Computed values

ZnBeSeTe (Pmm2, orthorhombic) ((100)-plane biaxial strain: +2.4%) was studied in PBE+D3(BJ), where its computed minimum direct band gap equals 1.190 eV. Within PBEsol, Zn$_2$MgO$_3$ (Cm, monoclinic) (remark: doubtful: it includes the strain energy of another functional's geometry) is found to have a total energy minus that of the Cmc21 configuration in which 33% of pairs are unlike of -1.271 meV atom⁻¹. PbSi3CGe3 (R3m) (on the lattice of SnSi3CGe3) was studied in GFN1-xTB (tight binding), where its density of states within about 0.2 eV of the Fermi energy equals 0.214 states/eV per atom. A freestanding sheet of MoO$_3$ was studied in PBEsol, where its electron affinity (EA) equals 6.65 eV. SnPbGe2 (P-4m2) (-1.5% biaxial strain in the (110) plane) was studied in PBEsol, where its average volume per atom equals 29.5 Å^3/atom. Within PBE0, ZrHfSi$_2$O$_8$ (Cmm2, orthorhombic) is found to have a computed bandgap of 5.35 eV. TaNbMo2C2 (P3m1) (P3m1 order with 40% unlike pairs) was studied in LDA, where its unit-cell parameter a equals 3.067 Å, its lattice parameter c equals 9.423 Å, its volumetric mass density equals 10.60 g/cm3 and its avg. NN distance r$_{NN}$ equals 2.120 Å. As measured, Si3N4 (amorphous) has an electron mass of 0.5 m_e (film, approximate value). α-Si$_3$N$_4$ ((0001)-plane biaxial strain: +1%) was studied in PBEsol, where its electron effective mass m* equals 0.72 mₑ. ordered AlTe$_{0.5}$Se$_{0.5}$ (R3m, rhombohedral) was studied in LDA (remark: doubtful), where its electron effective mass m* equals 0.37 mₑ. Within PBEsol, ordered Hf$_{0.5}$Ti$_{0.5}$N (P$\bar{6}$m2, hexagonal) ((11$\bar{2}$0)-plane biaxial strain: -3%) is found to have a lattice strain Δd/d$_0$ of the (11$\bar{2}$0) planes of 1.739 %. ordered Ge$_{2.5}$Si$_{0.5}$N$_4$ (Pm, monoclinic) (uniaxially strained by -0.5% along [010]) was studied in PBEsol, where its unit-cell parameter a equals 7.982 Å, its cell length b equals 3.039 Å, its lattice parameter c equals 7.997 Å, its volumetric mass density equals 4.969 g/cm3, its avg. NN distance r$_{NN}$ equals 1.805 Å and its minimum distance from N to its nearest neighbors equals 1.739 Å. CuY (Pm$\bar{3}$m, cubic) (at 1 GPa) was studied in LDA, where its average volume per atom equals 19.1 Å^3/atom. rhombohedral LiNO₃ (lithium nitrate) (R-3c) was studied in GW (G0W0 from PBE), where its computed minimum direct band gap equals 7.182 eV. Within WC, orthorhombic MgSiN$_2$ (Pna2$_1$, orthorhombic) (+2.4% shear, axes [001] and [010]) is found to have a harmonic mean of the directional hole effective masses of 1.374 mₑ. When Mg0.5Zn0.5O (alloy, P63mc) is measured, the band gap is 4.5 eV (film). ordered Mg$_{0.5}$Zn$_{0.5}$O (R3m, rhombohedral) (uniaxially strained by +1.2% along [11$\bar{2}$0]) was studied in HSE06@PBE, where its computed minimum direct band gap equals 3.307 eV. Within PBE, Ni$_3$PtGeSi$_3$ (Pm, monoclinic) is found to have an average volume per atom of 13.4 Å^3/atom. MnNa$_5$O$_5$ (C2/c, monoclinic) (FM ordering) was studied in HSE06, where its maximum local spin moment equals 2.160 Bohr magnetons. Li3Ga (Fm-3m) was studied in r2SCAN, where its average volume per atom equals 15.9 Å^3/atom. Within PBE, cubic NaLaHfPbO₆ (F4̄3m, #216) is found to have an average volume per atom of 14.5 Å^3/atom. MoCrO$_6$ (P4/n, tetragonal) was studied in PET-MAD-S 1.6 (machine-learned potential), where its average volume per atom equals 13.3 Å^3/atom. When FePd (P4/mmm) is measured, the ordered moment is 3.01 μB (for Fe, extrapolated from room temperature to 0 K, by neutron diffraction). Within PBE, L10 FePd (P4/mmm) (spins ferromagnetic) is found to have a density of states within about 0.4 eV of the Fermi energy of 0.774 states/eV per atom, a spin polarization P close to the Fermi level of -61.31 % and a maximum local spin moment of 2.933 Bohr magnetons. Ti$_2$LiSe$_4$ (Fd$\bar{3}$m, cubic) (at the lattice parameters of LiTi$_2$S$_4$) was studied in PBEsol, where its avg. NN distance r$_{NN}$ equals 2.289 Å and its ⟨d⟩ from the Se site to its 4 NNs equals 2.414 Å. γ-Ca2SiO4 (Pnma) (-1.5% biaxial strain in the (001) plane) was studied in PBEsol, where its harmonic mean of the directional hole effective masses equals 3.341 mₑ, its energy relative to the unstrained structure equals 3.504 meV atom⁻¹ and its average in-plane stress (σ$_{xx}$ + σ$_{yy}$)/2 (tensile > 0) equals -2.509 GPa. AlFe$_2$Mn (R$\bar{3}$m, rhombohedral) ((11$\bar{2}$0)-plane biaxial strain: +2%) was studied in SevenNet-l3i5+D3(BJ) (machine-learned potential), where its average volume per atom equals 11.4 Å^3/atom.